Calculated properties

With DFT-r2SCAN, we obtain for Zr4Co2Cd2In3 [Pbam] a calculated band gap of 0.00 eV.
With DFT-r2SCAN, we obtain for Hf2Sn2C [P-3m1] a formation energy of -0.46 eV per atom.
Calculations on cassiterite (tin dioxide) with DFT-HSE06 yield a calculated band gap of 2.56 eV. In the lab, it shows a band gap of 3.6 eV (n-type).
Calculations on ZrRuP [Pnma] with r2SCAN+rVV10 yield a magnetic moment of 0.00 μB per atom.
With DFT-r2SCAN, we obtain for Cu2HgSiSeS3 [Cm] a shear modulus of 29 GPa and a Young's modulus of 77 GPa.
With DFT-r2SCAN, we obtain for Ta4Os [R-3m] a magnetic moment of 0.00 μB per atom.
Calculations on SrCoGa4 [Pmma] (compare: mixture) with DFT-PBEsol yield a volume in PBEsol of 17.91 Å³ per atom and a formation energy in PBEsol of -0.410 eV per atom.
With DFT-HSE06, we obtain for CuTaO3 [C2/m] a calculated least direct gap of 3.05 eV, a density of 6.87 g/cm³ and an energy above competing phases of 8 meV/atom. In the lab, CuTaO3 (R-3c) shows a band gap of 2.23 eV (powder, diffuse reflectance).
Calculations on Pr2Co2Al [Immm] with DFT-PBEsol yield a volume of 19.4 Å³ per atom. In experiments on Pr2Co2Al (Immm), the volume is 20.26 Å³/atom (diffraction).
Calculations on Ca2MgBi2 [Cmc21] with r2SCAN+rVV10 yield a density of 5.60 g/cm³, an energy above competing phases of -22 meV/atom and a cohesive energy of 3.17 eV/atom.
Calculations on a (010) slab of PrTi6As7O24 [P1] with DFT-r2SCAN yield a surface energy of 0.66 J/m².
With r2SCAN, against HSE06's band edges, we obtain for a La substitutional on Hf in hafnium carbodiimide [Pbcn] a defect's acceptor level, above the valence-band top of 0.73 eV, a defect's deepest level, from the nearer band edge of 0.73 eV, a peak of the defect's emission of 2.40 eV and a defect's classical barrier to capture of 1.97 eV.
Calculations on V8Co [I4/mmm] with DFT-r2SCAN yield a calculated band gap of 0.00 eV.
Calculations on pyrochlore Y2Hf2O7 [Fd-3m] with DFT-r2SCAN yield a density of 7.51 g/cm³, an energy above competing phases of 34 meV/atom and a cohesive energy of 7.55 eV/atom.
With r2SCAN+rVV10, we obtain for the (101) surface of YAsTe [Pnma] a semilocal electron affinity of 3.88 eV and a semilocal ionisation energy of 4.23 eV.
Calculations on Co8Ni [I4/mmm] with DFT-r2SCAN yield a volume of 10.8 Å³ per atom.
Calculations on Heusler ScAu2In with r2SCAN+rVV10 yield a shear modulus of 27 GPa and a Young's modulus of 76 GPa.
With DFT-r2SCAN, we obtain for RbSr2BiO5 [Pnma] a magnetic moment of 0.00 μB per atom.
Calculations on VAl2 [I41/amd] with DFT-r2SCAN yield a bulk modulus of 135 GPa.
With DFT-r2SCAN, we obtain for MnIr8As23 [Pm] a volume of 19.3 Å³ per atom.
Calculations on Li3GdI3Br3 [R3] with an estimate of Ce³⁺'s light (r2SCAN+U ΔSCF and a learned potential's force constants) yield an estimated Stokes shift of Ce³⁺ of 0.09 eV and an estimated width of each of Ce³⁺'s two emission bands at 300 K of 118 meV.
With DFT-r2SCAN, we obtain for Ba3VO6 [Cmc21] a volume of 19.8 Å³ per atom.
With the study of doping limits (r2SCAN+rVV10, against HSE06's band edges), we obtain for Ga4SnSb2Te [I-4] a p-type doping limit above the valence-band top of 0.09 eV and a n-type doping limit below the conduction-band bottom of 0.50 eV.
With HSE06, as a correction to r2SCAN+rVV10, we obtain for a (001) slab of KLiTe [P4/nmm] an ionisation energy by HSE06 of 3.42 eV and an electron affinity by HSE06 at the most stable face of -0.25 eV.
Calculations on interstitial Na in Sb16Se21S3 [P-1] with the study of a defect (r2SCAN+rVV10, against HSE06's band edges) yield a defect's formation energy in mid-gap, under the growth that favours it of 0.83 eV and an interstitial's formation energy in mid-gap, from its element of -1.36 eV.
Calculations on MgSi12O24 [P1] (no spin) with DFT-r2SCAN yield a volume of 13.9 Å³ per atom.
Calculations on KInS2 [P63/mmc] with DFT-r2SCAN yield a volume of 24.0 Å³ per atom. When KInS2 (C2/c) is measured, the volume is 27.91 Å³/atom (diffraction).
With DFT-r2SCAN, we obtain for the (100) surface of orthorhombic CaZrO3 [Pnma] a surface energy of 1.38 J/m².
With DFT-HSE06, we obtain for CdGaPS [R3m] a complexity factor of the holes in HSE06 of 1.2, a hole mass in HSE06, in the lightest direction of 0.42 mₑ, a hole mass in HSE06, in the heaviest direction of 1.61 mₑ, a least vertical distance from the holes' band to the next, near its edge, in HSE06 of 0.06 eV, an assured complexity factor of the holes in HSE06 of 1.2 and an assured density-of-states mass of the holes in HSE06 of 0.65 mₑ.
Calculations on Rb3Au3I8 [C2/c] with r2SCAN+rVV10 yield a volume of 38.9 Å³ per atom.
Calculations on Ti15TaS32 [R-3m] with r2SCANh yield a density of 3.39 g/cm³ and an energy above competing phases of 14 meV/atom.
Calculations on InSbTe4 [Cmc21] with r2SCAN+rVV10 yield a density of 5.64 g/cm³, an energy above competing phases of 114 meV/atom and a cohesive energy of 2.67 eV/atom.